fcc nickel; SevenNet-l3i5 (machine-learned potential); bulk modulus B: 217 GPa [experiment: bulk modulus 186 GPa (fcc)]
cubic lithium bismuthide (Fm-3m); PBE; bulk modulus B: 29 GPa
zinc-blende gallium antimonide (F-43m); optB88-vdW; bulk modulus B: 43 GPa [experiment: bulk modulus 56.35 GPa (zincblende, single crystal, 300 K)]
trigonal BaCd2P2 (P-3m1); PBEsol; bulk modulus B: 58 GPa
cubic Co3Pt (Pm-3m); SevenNet-l3i5 (machine-learned potential); bulk modulus B: 206 GPa
trigonal Cu2InAlO4 (P-3m1); PBEsol (remark: doubtful); bulk modulus B: 151 GPa
cubic palladium (Fm-3m); r²SCAN; bulk modulus B: 184 GPa [experiment: bulk modulus 180.8 GPa (298 K, isothermal)]
CdHgTe2 (P-4m2); Stillinger-Weber (force field); bulk modulus B: 42 GPa
DyFeCo4 (P-6m2); PET-OMat-S (machine-learned potential); bulk modulus B: 133 GPa
tetragonal Ti2CdPb (I4/mmm); PET-OMAD-S (machine-learned potential); bulk modulus B: 96 GPa
tetragonal Ga4AlP2As3 (I-4m2); GFN1-xTB (tight binding); bulk modulus B: 62 GPa
trigonal Sc2YN3 (P-3m1); PET-OMAD-S (machine-learned potential); bulk modulus B: 187 GPa
MnCo2Pd (P4mm); PET-OMat-S (machine-learned potential); bulk modulus B: 153 GPa
orthorhombic HfWO5 (Pmn2_1); MACE-MPA-0 (machine-learned potential); bulk modulus B: 173 GPa
rhombohedral Hg2SSe (R-3m); PBE; bulk modulus B: 62 GPa
Ta (Im-3m); PBEsol; bulk modulus B: 206 GPa [experiment: bulk modulus 196 GPa (bcc)]
InGaS2 (P-6m2); PBE+D3(BJ); bulk modulus B: 32 GPa
trigonal Cr3NiPb4 (P-3m1); SevenNet-l3i5 (machine-learned potential); bulk modulus B: 57 GPa
rhombohedral Sn5Ga3 (R-3m); SevenNet-0 (machine-learned potential) (remark: doubtful: it relaxed to a cell whose proportions differ from the given one's by over 8%); bulk modulus B: 44 GPa
tetragonal Al2PN (P-4m2); PBE (remark: doubtful: differences from other cells or methods may come from unequal k-meshes, smearings or other settings); bulk modulus B: 118 GPa
hexagonal CdMgPt4 (P-6); SevenNet-0 (machine-learned potential); bulk modulus B: 157 GPa
L11 CoPt; PBEsol; bulk modulus B: 256 GPa
Fe (Fm-3m); PBEsol (remark: doubtful); bulk modulus B: 318 GPa [experiment: Fe (Im-3m): bulk modulus 162 GPa (high-pressure X-ray diffraction)]
cubic Al4AsP3 (P-43m); PET-MAD-S 1.6 (machine-learned potential); bulk modulus B: 76 GPa
fcc lanthanum (Fm-3m); PBE; bulk modulus B: 25 GPa [experiment: bulk modulus 24.8 GPa (fcc)]
rhombohedral ScInGa2O6 (R3); SevenNet-0+D3(BJ) (machine-learned potential); bulk modulus B: 186 GPa
orthorhombic Nb2CrSi6 (C222); PET-OMat-S (machine-learned potential); bulk modulus B: 177 GPa
orthorhombic Li2ZnSnS4 (Pmn2_1); MACE-MPA-0 (machine-learned potential); bulk modulus B: 40 GPa
Ni2Pd2GeSi3 (Pm); PET-OMat-S (machine-learned potential); bulk modulus B: 143 GPa
TaTiAl6 (C2/m); PET-MAD-S 1.6 (machine-learned potential); bulk modulus B: 111 GPa
trigonal Ga4TeSeS2 (P3m1); rVV10; bulk modulus B: 32 GPa
Mg3Zn3W2N8 (Pm); PBEsol; bulk modulus B: 143 GPa